- W2Nb2S5Se3 [P3m1, No. 156], neutral sulfur-on-tungsten antisite defect (next to 3 S and 3 Se), 36-atom simulation cell: PBE+D3(BJ) (remark: doubtful) average DOS within approximately ±0.4 eV of the Fermi level 0.470 states/eV per atom
- GeSiN2O [P21]: DFT (PBEsol) mean atomic volume 13 A^3/atom
- indium monophosphide [I-4m2, No. 119]: PET-OMat-S (machine-learned potential) mean atomic volume 26 A^3/atom; vs experimental value: InP (F-43m): volume 25.41 Å³/atom (diffraction)
- InAlPSb [Cm, No. 8]: PBE+D3(BJ) (remark: doubtful: it includes the strain energy of another functional's geometry) ΔH_f -0.2 eV/atom
- vanadium(IV) sulfide [P-3m1, No. 164]: DFT-LDA ΔH_f -1.1 eV/atom
- chalcopyrite CuInS2 [I-42d], Mn substituting for Cu, 1 in 8: DFT (PBE) substitution energy E_sub 0.3 eV
- Ga5PAs2Sb2 [Imm2, No. 44], (100)-oriented surface, 8.3-Å-thick slab: r2SCAN meta-GGA conduction band minimum below the vacuum level 3.9 eV
- PdAuSn8 [C222]: PET-OMAD-S (machine-learned potential) mean atomic volume 24 A^3/atom
- rock-salt indium mononitride, neutral vacant nitrogen site, 32-atom simulation cell: DFT (PBE) average DOS within approximately ±0.4 eV of the Fermi level 0.088 states/eV per atom
- MoNb [Cmmm, No. 65], (010)-oriented surface, 9.1-Å-thick slab: DFT (PBE) calculated bandgap 0.0 eV
- IrSeTe [R3, No. 146], phosphorus dopant on a tellurium site (site 2 of 2), 1 out of 8: DFT (PBE) unit cell dimension a 8.827 Å, unit cell dimension c 10.98 Å, ⟨d⟩ from the doped site to its 4 NNs 2.448 Å, per-atom volume change ΔV/V_0 -2.222 %
- gallium mononitride, (10-10)-oriented surface, 8.4-Å-thick slab: DFT-LDA (remark: doubtful: it includes the strain energy of another functional's geometry) surface formation energy 2.0 J/m^2